First-principles data

Compound & Symmetry & System & Functional & Theoretical energy gap [eV] & lab value \\
\hline
YBi2O4Cl & P4/mmm & +2.25% biaxial strain in the (110) plane, other dimensions held & PBE0@PBE & 3.06 & unstrained YBi2O4Cl (P4/mmm): band gap = 2.5 eV (powder, diffuse reflectance) \\
orthorhombic SnPbO$_{3}$ & #38 & - & TPSS & 1.04 & SnPbO3 (Fd-3m): band gap = 2.8 eV (powder, UV-vis diffuse reflectance) \\
trigonal AlBN$_{2}$ & #156 & - & revTPSS & 4.07 & - \\
GaB2N3 & P3m1 & - & HSE06 & 3.64 & - \\
trigonal Zn$_{3}$CdS$_{2}$Se$_{2}$ & #156 & at 2 GPa & HSE06+D3(BJ)-ATM & 1.82 & - \\
monoclinic ordered Sn$_{0.75}$Ge$_{0.25}$O & #8 & - & PBE0 & 1.63 & - \\
ilmenite-type LiAsO$_{3}$ & #148 & - & GW (G₀W₀@PBE) & 6.07 & - \\
BiSbSTe2 & Pm & +1.5% biaxial strain in the (001) plane & GLLB-SC & 0.44 & - \\
orthorhombic ordered Mg$_{0.5}$Zn$_{0.5}$O & #31 & - & PBEsol & 1.77 & Mg0.5Zn0.5O (alloy): band gap = 4.5 eV (film) \\
MgGeN2 & P3m1 & at 2 GPa & GW (G₀W₀@PBE) & 1.42 & MgGeN2 (Pna21): band gap = 4.28 eV (film, optical transmittance) \\
TmYAg2 & Fm-3m & +0.75% biaxial strain in the (111) plane & PW91 & 0.00 & - \\
trigonal PtVSSe$_{3}$ & #156 & - & HSE06 & 0.00 & - \\
Zn2GeSiN4 & P21 & -3% uniaxial strain along [100], other dimensions held & HSE06@PBE & 4.05 & - \\
trigonal Ga$_{6}$In$_{2}$Se$_{5}$S$_{3}$ & #156 & uniaxially strained by -0.8% along [11-20] & HSE06@PBE & 1.55 & - \\
trigonal Cd$_{3}$Mg$_{3}$S$_{5}$Se & #156 & - & r2SCAN & 2.11 & - \\
rock salt TlCl & - & - & HSE06@PBE & 2.88 & TlCl (CsCl structure, Pm-3m): band gap = 3.25 eV (4.2 K, indirect, X6+ to R6-) \\
trigonal Sn$_{3}$SSe$_{5}$ & #156 & +2% isotropic strain within the (0001) plane & HSE06@PBE & 0.89 & unstrained Sn3SSe5 (alloy, P-3m1): optical gap = 1.41 eV (300 K, piezoreflectance) \\
orthorhombic Sn$_{2}$InLiO$_{6}$ & #25 & - & HSE06 & 2.44 & - \\
trigonal ordered Sn$_{0.25}$Si$_{0.75}$ & #156 & - & HSE06 & 0.58 & - \\
monoclinic Al$_{3}$BN$_{4}$ & #8 & - & SCAN & 4.31 & - \\
alpha-NaOH & #63 & initial space group Cmcm & PBE0 & 5.26 & - \\
B2CErNi2 & I4/mmm, no. 139 & - & PBEsol & 0.00 & band gap = 0 eV (a metal, no gap) \\
rhombohedral ordered Ge$_{0.25}$Si$_{0.75}$ & #160 & +0.75% isotropic strain within the (0001) plane & GFN1-xTB (tight binding) & 0.32 & - \\
rhombohedral B$_{2}$NP & #160 & +1.5% isotropic strain within the (0001) plane & HSE06@PBE & 1.38 & - \\
monoclinic ordered Hf$_{0.5}$Ti$_{0.5}$O$_{2}$ & #4 & uniaxially strained by +0.5% along [100] & PBE & 2.53 & Hf0.5Ti0.5O2 (orthorhombic, Pbcn): optical gap = 3.42 eV (film, as deposited, indirect allowed transition, XPS Hf:Ti 0.48:0.52, optical absorption) \\
Re$_{2}$S$_{2}$SeTe & - & 2D slab & RPBE & 0.00 & - \\
orthorhombic Ga$_{4}$PAs$_{2}$Sb & #38 & uniaxially strained by +1% along [010] & PBE & 0.00 & - \\
AlN & - & uniaxial strain ∥ [0001]: +1%, transverse dimensions constant & GW (G₀W₀@LDA) & 5.80 & unstrained AlN (P63mc): band gap = 6.0 eV (direct) \\
rhombohedral AlIn$_{6}$P$_{5}$As$_{2}$ & #160 & - & LAK & 1.36 & - \\
cubic InNiLi$_{2}$ & #216 & +2.4% (111) biaxial strain, out-of-plane dimension fixed & r2SCAN & 0.00 & - \\
WS2 & P63/mmc & on the lattice of WSe2 & HSE06 & 1.13 & unstrained WS2 (P63/mmc): band gap = 1.4 eV (indirect, bulk) \\
GaAlB2N4 & Amm2 & - & GW (G₀W₀@PBE) & 4.39 & - \\